Task: estimate the HSE06 result for SrBi₂HfO₆ (No. 146) (at 6 GPa).
Answer: theoretical bandgap 4.19 eV

Task: estimate the PBEsol result for Ba₂SrNa (No. 47).
Answer: ΔE_f 0.04 eV/atom

Task: estimate the HSE06 result for Hf₄In₂CO (No. 164) (on the lattice of Ti4In2CO).
Answer: theoretical bandgap 0.00 eV

Task: estimate the PET-MAD-S 1.6 (machine-learned potential) result for YScCSe (No. 164).
Answer: elastic constant C44 76.88 GPa, Poisson's ratio (Voigt–Reuss–Hill average) 0.194, longitudinal sound speed in the polycrystalline material 6.287 km s⁻¹, S-wave velocity of the polycrystalline material 3.875 km s⁻¹ and Debye temperature derived from elastic moduli 482.8 K

Task: estimate the PET-OMat-S (machine-learned potential) result for Sc₃CoIn₂ (No. 123) (-1.2% biaxial strain in the (110) plane).
Answer: strain energy 2.771 meV atom⁻¹ and avg. in-plane stress (+ = tension) -1.906 GPa

Q: What does HSE06 give for W₂TiSiC₄ (No. 156) (+1% biaxial strain in the (0001) plane)?
A: The volume per atom is 12.2 Å³/atom.

Task: estimate the r2SCAN+D3(BJ) result for orthorhombic silicon diselenide (No. 72) (at 1 GPa) (remark: doubtful: two programs disagree under rev-vdW-DF2).
Answer: cell parameter along the b axis 9.359 angstrom and volume change -6.353 %
In the lab, SiSe2 (Ibam) shows a = 5.76, b = 6.03, c = 9.76 Å (diffraction, on the paper's own axes).

Task: estimate the LDA result for Nb₂CSi (No. 31).
Answer: volume per atom 13.9 Å³/atom